Compound; Symmetry; System; experiment; Functional; Result
tantalum vanadium germanide TaVGe; P3m1; -; -; r2SCAN meta-GGA; "electronic DOS in a window of about ±0.2 eV centered on the Fermi energy 0.557 states/eV per atom; mean Fermi speed 3.286 10⁵ m/s; Drude ħω_p (rms average over x, y and z) 3.477 eV; basal-plane Drude plasma energy ħω_p 3.518 eV; orientationally averaged ρλ figure of merit 16.35 10⁻¹⁶ Ω m²; resistivity–mean free path product in the basal plane 15.46 10⁻¹⁶ Ω m²"
alpha-hafnium; -; -; -; r2SCAN meta-GGA; "resistivity–mean free path product in the basal plane 15.20 10⁻¹⁶ Ω m²; (ρλ)_c 12.24 10⁻¹⁶ Ω m²"
K4H3F; Pm-3m; -; -; DFT (PBEsol); formation energy -0.85 eV/atom
divanadium carbide (V2C); P-3m1; at the lattice parameters of Nb2C; -; DFT (PBE); "electronic DOS in a window of about ±0.2 eV centered on the Fermi energy 0.877 states/eV per atom; mean Fermi speed 1.811 10⁵ m/s"
Ba3Al3Si2GeH3; R3; -; -; PET-OMAD-S (machine-learned potential); incompressibility 48 GPa
RuNi intermetallic; R-3m; -; -; DFT (PBEsol); "electronic DOS in a window of about ±0.2 eV centered on the Fermi energy 1.300 states/eV per atom; mean Fermi speed 3.739 10⁵ m/s; isotropic shear modulus μ (Hill approximation) 143.2 GPa; VRH Young's modulus 368.1 GPa; elastic modulus C11 506.4 GPa; elastic modulus C12 211.6 GPa"
zinc blende boron nitride; -; biaxial ε∥ = -3%, (001) plane; -; revTPSS; "strain energy Es 31.65 meV/atom; average of the two in-plane principal stresses (tension taken as positive) -29.35 GPa"
ScAlN2; P-4m2; +1.5% biaxial strain in the (100) plane; -; PET-OMat-S (machine-learned potential); average volume per atom 12.8 A^3/atom
AuGa2; Fm-3m; -; -; PET-OMAD-S (machine-learned potential); "isotropic shear modulus μ (Hill approximation) 11.72 GPa; VRH Young's modulus 33.59 GPa; elastic modulus C11 92.97 GPa; elastic modulus C12 80.07 GPa; elastic modulus C44 17.46 GPa; Poisson's ratio (Hill) 0.434"
gallium phosphide (GaP); -; -; shear modulus = 55.3 GPa (isotropic average of measured elastic constants), Young's modulus = 140 GPa, C11 = 141.2 GPa (zincblende, single crystal, 300 K, n-type, 1-8e16 cm-3), C12 = 62.03 GPa (zinc blende, 300 K), C44 = 71.6 GPa (293 K); DFT (PBEsol); "isotropic shear modulus μ (Hill approximation) 53.54 GPa; VRH Young's modulus 132.7 GPa; elastic modulus C11 135.0 GPa; elastic modulus C12 59.55 GPa; elastic modulus C44 67.70 GPa; highest zone-center phonon frequency of the computed cell 358.9 cm-1"
hexagonal lanthanum oxide; -; -; La2O3 (Ia-3): volume = 18.62 Å³/atom (diffraction); DFT (PBEsol); average volume per atom 15.9 A^3/atom
2H-NbLiS2; -; under an applied pressure of 3 GPa; -; TASK; electron effective mass 0.55 m0